Calculated properties

r2SCAN predicts that PuPtAs in P63/mmc has a volume of 21.1 Å³/atom.
PBE predicts that rhombohedral manganese hexafluorotitanate in R-3, No. 148 has a volume of 15.7 Å³/atom.
r2SCAN predicts that orthorhombic W2ReOsB2 in Fmm2, No. 42 has a volume of 11.8 Å³/atom.
r2SCAN+rVV10 gives monoclinic RbP2N3S in P21, No. 4 a volume of 16.6 Å³/atom.
r2SCAN+rVV10 gives Gd5O4(SeO3)2Br3 in C2/m a volume of 16.9 Å³/atom.
r2SCAN+rVV10 gives orthorhombic TlTe2 in Immm, No. 71 a volume of 33.8 Å³/atom.
r2SCAN+rVV10 predicts that orthorhombic Cs2PtBi2 in Cmcm, No. 63 has a volume of 44.0 Å³/atom.
In experiments on RbLaS2 (R-3m), the volume is 30.54 Å³/atom (293 K, diffraction). r2SCAN predicts that rhombohedral RbLaS2 in R-3m, No. 166 has a volume of 30.9 Å³/atom.
r2SCAN gives orthorhombic V5O12 in Imm2, No. 44 a volume of 11.6 Å³/atom.
r2SCAN+rVV10 gives monoclinic RaBaTiTcO6 in Cm, No. 8 a volume of 13.2 Å³/atom.
LDA predicts that tetragonal KHgBi in I41md, No. 109 has a volume of 34.4 Å³/atom.
r2SCAN+rVV10 gives PtZn3Al in P213 a volume of 14.4 Å³/atom.
r2SCAN predicts that monoclinic LiPd2F5 in P21/m, No. 11 has a volume of 14.4 Å³/atom.
r2SCAN gives CsBa2InPa2O9 in P3m1 a volume of 16.6 Å³/atom.
r2SCAN gives CaPtGe3 in I4mm a volume of 19.8 Å³/atom.
r2SCAN+rVV10 gives tetragonal RbBeVS4 in I-4, No. 82 a volume of 23.6 Å³/atom.
r2SCAN gives HfAuAl in P-6m2 a volume of 18.2 Å³/atom.
r2SCAN predicts that HfSiP2N6 in C2/c has a volume of 9.4 Å³/atom.
r2SCAN gives KCu3Cd(CN)6 in R3 a volume of 20.0 Å³/atom.
r2SCAN+U predicts that tetragonal chromium(II) oxide in P4/mbm, No. 127 has a volume of 11.1 Å³/atom.
r2SCAN+D4 predicts that PH3F2 in P63/mmc has a volume of 10.8 Å³/atom.
HSE06 gives BaY2S4 in Pnma a volume of 25.7 Å³/atom.
r2SCAN gives orthorhombic TcMnAs in Ama2, No. 40 a volume of 14.8 Å³/atom.
r2SCAN+U predicts that monoclinic Na2WTcO6 in P21/c, No. 14 has a volume of 11.3 Å³/atom.
r2SCAN gives Li2MgGeS4 in Pmn21 a volume of 20.8 Å³/atom.
r2SCAN predicts that Rh6BeP4 in P-43m has a volume of 14.5 Å³/atom.
r2SCAN predicts that vacancy-ordered double perovskite rubidium hexabromoplatinate has a volume of 32.4 Å³/atom.
r2SCAN+rVV10 predicts that triclinic TlAgZn3Te5 in P1, No. 1 has a volume of 30.5 Å³/atom.
PBE gives orthorhombic LiMnF3 in Pna21, No. 33 a volume of 13.2 Å³/atom.
r2SCAN gives tetragonal W4CuGa2 in I4/mmm, No. 139 a volume of 15.0 Å³/atom.
r2SCANh gives Ba2GaNbO6 in P-3m1 a volume of 13.5 Å³/atom.
r2SCAN predicts that orthorhombic EuAuSi in Imm2, No. 44 has a volume of 21.3 Å³/atom.